When Pt3Cd (Pm-3m) (on the lattice of Pt3Ag) is calculated with HISS, the calculated bandgap energy is 0.00 eV.

When Te (P3121) is calculated with LDA (remark: doubtful: it relaxed to a cell whose proportions differ from the given one's by over 8%), the atomic volume is 30.9 A^3/atom. Experiment gives Te (P3121) a volume of 33.99 Å³/atom (diffraction).

When Sc3Co2Ga (P4/mmm, No. 123) is calculated with PET-OMat-S (machine-learned potential), the polycrystalline shear modulus in the Voigt-Reuss-Hill approximation is 48.39 GPa, the VRH Young's modulus is 124.7 GPa, the elastic stiffness c11 is 165.1 GPa, the elastic stiffness c12 is 66.75 GPa, the elastic stiffness c13 is 76.12 GPa and the elastic stiffness c33 is 122.3 GPa.

We ran r²SCAN on RbIBr (C2/m, No. 12) and found that its crystallographic density Dx is 3.530 g/cm³, its average distance from each atom to its closest neighbor is 3.138 Å, its cell parameter a is 23.50 Å, its lattice parameter b is 4.842 Å, its cell parameter along the c axis is 4.834 Å and its angle between the a and c axes of the conventional cell is 90.43 °.

When ordered AuAlSe0.5S1.5 (C2, No. 5) is calculated with HLE17 (remark: doubtful), the mh* (harmonic average over directions) is 1.027 m_e.

When NbWMo2Si8 (Pmmm, No. 47) is calculated with PET-OMat-S (machine-learned potential), the frequency of the lowest Γ-point optical mode (negative values denote imaginary frequencies) is 149.3 cm⁻¹.

We ran r²SCAN on Ba3As2Sb (P-62m, No. 189) and found that its electron band mass is 0.29 m_e.

We ran GGA-PBEsol on Zr4NiCu (Cmmm, No. 65) and found that its atomic volume is 18.3 A^3/atom.

When Al2PAs (P3m1) (-1.2% biaxial strain in the (0001) plane) is calculated with r2SCANh, the calculated bandgap energy is 2.51 eV.

We ran HSE06 on Nb2Pt (I4/mcm, No. 140) (pressure: 9 GPa) and found that its DOS within ~0.2 eV of EF is 0.665 states/eV per atom.

We ran GGA-PBEsol on KMgN3O6 (R3, No. 146) and found that its frequency of the lowest Γ-point optical mode (negative values denote imaginary frequencies) is 78.45 cm⁻¹, its mean high-frequency relative permittivity is 2.802, its isotropically averaged refractive index n(λ → ∞) is 1.674 and its birefringence (ne − no) is -0.002.

We ran HSE03 on YOs (P6_3/mmc, No. 194) and found that its atomic volume is 23.4 A^3/atom.

We ran r²SCAN on Ru4NiAu (P4/mmm, No. 123) and found that its atomic volume is 13.8 A^3/atom.

When SrPbCu2As2 (P-3m1) is calculated with HSE06, the frequency of the lowest Γ-point optical mode (negative values denote imaginary frequencies) is 48.00 cm⁻¹.

We ran HSE06 on Y2GaAlC (P4/mmm) and found that its elastic stiffness c33 is 188.1 GPa, its elastic stiffness c44 is 87.46 GPa, its ν (Hill average) is 0.201, its polycrystalline longitudinal sound velocity is 6.264 km/s, its transverse wave speed cT in a polycrystalline solid is 3.832 km/s and its Debye temperature from elastic wave velocities is 470.5 K.

When FeIr3 (P4/mmm, No. 123) (under biaxial strain of +3.6% in the (110) plane) is calculated with HSE06, the calculated bandgap energy is 0.00 eV.

We ran r2SCAN-L on MgAl (Cmmm, No. 65) (same cell size and shape as MgZn) and found that its DOS within ~0.4 eV of EF is 0.359 states/eV per atom.

We ran r²SCAN on Nb3B4 (Immm, No. 71) (remark: without LO-TO splitting) and found that its highest-frequency Γ mode without LO–TO splitting is 748 cm⁻¹.

We ran PET-MAD-S 1.6 (machine-learned potential) on orthorhombic LaTaO4 (under biaxial strain of -1.5% in the (100) plane) and found that its strain energy is 3.991 meV atom⁻¹ and its average of the two in-plane principal stresses (tension taken as positive) is -3.265 GPa.

When Ga4Al3PAs6 (R3m) (-1.5% uniaxial strain along [0001]) is calculated with SevenNet-0 (machine-learned potential), the frequency of the lowest Γ-point optical mode (negative values denote imaginary frequencies) is 34.11 cm⁻¹.

We ran PET-OMAD-S (machine-learned potential) on cristobalite-like BPO4 (pressure: 8 GPa) (remark: without LO-TO splitting) and found that its highest-frequency Γ mode without LO–TO splitting is 1080 cm⁻¹.

When ordered Mg0.5Cd0.5Se0.75Te0.25 (Pm, No. 6) is calculated with GGA-PBEsol, the transverse wave speed cT in a polycrystalline solid is 1.735 km/s and the Debye temperature from elastic wave velocities is 190.2 K.

We ran GGA-PBEsol on MgMoPd6 (P4/mmm) and found that its elastic stiffness c33 is 258.9 GPa, its elastic stiffness c44 is 110.8 GPa, its ν (Hill average) is 0.295, its polycrystalline longitudinal sound velocity is 5.340 km/s, its transverse wave speed cT in a polycrystalline solid is 2.879 km/s and its Debye temperature from elastic wave velocities is 390.5 K.

When LaYGa2 (P4/mmm, No. 123) is calculated with GGA-PBEsol, the bulk elastic modulus is 65 GPa.

When CaZnOTe (P6_3mc, No. 186) is calculated with DD-PBE0+SOC, the calculated bandgap energy is 2.32 eV.

When LaNi (P21/m) is calculated with WC, the DOS within ~0.4 eV of EF is 0.870 states/eV per atom.

When Sc5InGaN7 (R3m, No. 160) is calculated with r²SCAN, the enthalpy of formation is -1.56 eV atom⁻¹.

When ordered Cd0.5Hg0.25Zn0.25S (P-4m2, No. 115) is calculated with GGA-PBEsol (remark: doubtful), the mean high-frequency relative permittivity is 7.468, the lattice thermal conductivity at 300 K, averaged over x, y and z is 2.444 W/m-K, the phonon thermal conductivity κph in the plane normal to c at 300 K is 2.936 W/m-K, the lattice thermal conductivity κL along c at 300 K is 1.460 W/m-K, the direction-averaged lattice contribution to the thermal conductivity at 300 K with every element isotopically pure is 2.503 W/m-K and the isotropically averaged refractive index n(λ → ∞) is 2.733.

When ordered Al1.5Ga0.5CO (Fmm2, No. 42) is calculated with HSE06, the calculated bandgap energy is 1.95 eV.

We ran GFN1-xTB (tight binding) on Si4CGe3 (Amm2) (at 6 GPa) and found that its DOS within ~0.2 eV of EF is 0.173 states/eV per atom.

When HgCd2S2Se (Imm2, No. 44) is calculated with PET-OMAD-S (machine-learned potential), the frequency of the lowest Γ-point optical mode (negative values denote imaginary frequencies) is 27.19 cm⁻¹.

When HfNiCuIn (F-43m) is calculated with rSCAN, the atomic volume is 15.5 A^3/atom.